Simulation summary

B3 AlAs, -1.5% axial strain in the [111] direction; WC (remark: doubtful: the result may have an error that comes from the set-up or the analysis); effective mass of electrons: 0.31 m₀ [measured: unstrained AlAs (F-43m): electron mass = 0.71 m_e (low temperature)]
vanadium niobium carbide (VNbC2) [P4/mmm]; DFT-LDA (remark: doubtful: it includes the strain energy of another functional's geometry); energy relative to the R-3m ordering: 42.49 meV per atom
indium aluminum oxide (InAlO3) [Cm]; DFT (PBE); calculated minimum vertical band gap: 2.150 eV
Cd3ZnS3Se [Pm]; Stillinger-Weber (force field) (remark: without LO-TO splitting); highest-frequency Γ mode without LO–TO splitting: 427 cm⁻¹
zinc-blende AgBr; DFT (PBEsol); bulk modulus B_0: 37 GPa [measured: AgBr (rock salt, Fm-3m): bulk modulus = 40.5 GPa (single crystal, 300 K, adiabatic, from single-crystal elastic constants, ultrasonic pulse)]
GeBiSbTe4 [I-4m2]; PET-MAD-S 1.6 (machine-learned potential); frequency of the lowest Γ-point optical mode (negative values denote imaginary frequencies): -107.7 cm⁻¹
lead cadmium telluride (PbCdTe2) [R-3m]; revPBE; elastic stiffness coefficient c44: 21.13 GPa; ν (Hill average): 0.304; v_L (polycrystal): 2.950 km s⁻¹; S-wave velocity of the polycrystalline material: 1.565 km s⁻¹; Debye temperature derived from elastic moduli: 162.2 K
copper indium gallium oxide (Cu2InGaO4) [P-3m1], lattice fixed to that of Cu2InAlO4; PBE0; calculated minimum vertical band gap: 4.001 eV
ZrTaCSi [R3m], pressure: 16 GPa; DFT (PBE); a-axis lattice constant: 3.139 Å; c-axis length: 19.65 Å; theoretical density: 9.274 g/cm^3; avg. NN distance r_NN: 2.306 Å; shortest Zr–neighbor distance in the first coordination shell: 2.246 Å; longest Zr bond length in the first coordination shell: 2.246 Å
C [Fd-3m], (111) plane strained biaxially by +1%; AIREBO (force field) (remark: without LO-TO splitting); highest-frequency Γ mode without LO–TO splitting: 1610 cm⁻¹ [measured: unstrained C (diamond, Fd-3m): highest zone-centre phonon = 1333 cm⁻¹ (single crystal, confocal micro-Raman)]
Zn2GeSiN4 [Pc]; DFT (PBE); a-axis lattice constant: 5.161 Å; cell length b: 5.395 Å; c-axis length: 8.212 Å; theoretical density: 5.359 g/cm^3; avg. NN distance r_NN: 1.846 Å; β (conventional cell): 128.8 degrees
ordered MgS0.5Se0.5 [Ima2]; HSE06 hybrid DFT (remark: doubtful: it includes the strain energy of another functional's geometry); energy relative to the P-4m2 ordering: 1.164 meV per atom
gallium arsenide (GaAs) [R-3m]; PET-MAD-S 1.6 (machine-learned potential); S-wave velocity of the polycrystalline material: 2.675 km s⁻¹; Debye temperature derived from elastic moduli: 310.9 K [measured: GaAs (F-43m): transverse speed of sound = 3.35 km/s (300 K), Debye temperature = 344 K (0 K)]
4H-SiC, initially P63mc; SevenNet-0 (machine-learned potential); formation energy per atom: -0.3 eV atom⁻¹ [measured: formation enthalpy = -0.345 eV/atom (4H)]
W3S5Se [Cm], (001) plane strained biaxially by +2%; PBE+D3(BJ); frequency of the lowest Γ-point optical mode (negative values denote imaginary frequencies): 124.9 cm⁻¹
calcite-type FeCO3, (11-20) plane strained biaxially by +2%, remaining dimensions unchanged; r2SCAN meta-GGA; DOS near E_F (about ±0.2 eV): 0.844 states/eV per atom; spin polarisation near the Fermi level: -100 %; max. atomic spin moment m_s: 3.681 μ_B [measured: unstrained FeCO3 (calcite type, R-3c): ordered moment = 5 μB (for Fe, neutron diffraction)]
tin arsenide (Sn3As4) [P63/m]; DFT (PBE); DOS near E_F (about ±0.4 eV): 0.293 states/eV per atom; elastic stiffness coefficient c11: 40.76 GPa; elastic stiffness coefficient c12: 22.88 GPa; elastic stiffness coefficient c13: 19.96 GPa; elastic stiffness coefficient c33: 58.62 GPa; elastic stiffness coefficient c44: -0.63 GPa
HfSi5C4Ge2 [Pmm2], (100) plane strained biaxially by +1.6%; DFT (PBE) (remark: doubtful); E(ε) − E(0): 6.300 meV per atom
VTi3Si2Ge2 [Pm]; r2SCAN meta-GGA; cell volume per atom: 15 Å³ per atom
vanadium tin sulfide (VSnS4) [P3m1]; PET-OMat-S+D3(BJ) (machine-learned potential); frequency of the lowest Γ-point optical mode (negative values denote imaginary frequencies): 29.16 cm⁻¹
ordered In0.75Ga0.25Sb [Pmm2]; DFT (PBEsol); bulk modulus B_0: 45 GPa
Fe2Co3Ni2 [I4mm]; MEAM (force field); frequency of the lowest Γ-point optical mode (negative values denote imaginary frequencies): 83.13 cm⁻¹
NaCl-type MoN; r²SCAN+rVV10; DOS near E_F (about ±0.2 eV): 0.800 states/eV per atom; avg. Fermi velocity v_F: 6.252 10⁵ m/s
hafnium tungsten oxide (HfWO5) [Pmc21]; DFT-LDA; effective mass of electrons: 1.56 m₀
half-Heusler ZrCoBi, -1.5% axial strain in the [110] direction; DFT-LDA; E(ε) − E(0): 2.417 meV per atom; uniaxial stress (+ tensile, − compressive): -2.708 GPa
yttrium indium gallium arsenide (YInGaAs3) [C2/m]; LAK; DOS near E_F (about ±0.4 eV): 0.305 states/eV per atom
Re2WMoO12 [P4mm]; r2SCAN meta-GGA; DOS near E_F (about ±0.4 eV): 0.159 states/eV per atom
LiBiTi2O6 [Pmm2]; SevenNet-0 (machine-learned potential); frequency of the lowest Γ-point optical mode (negative values denote imaginary frequencies): 53.17 cm⁻¹
GeBiInTe4 [I-4m2]; PET-OMAD-S (machine-learned potential); formation energy per atom: -0.1 eV atom⁻¹
GeSnZr2O6 [P4/mmm], pressure: 4 GPa; PET-OMAD-S (machine-learned potential); cell volume per atom: 14 Å³ per atom
tetragonal rutile VO2, lattice fixed to that of GeO2; DFT (PBE); net spin moment: 0.3 μ_B/atom
SrEuTi2O6 [Fm-3m], at 3 GPa; DFT (PBEsol); net spin moment: 0.7 μ_B/atom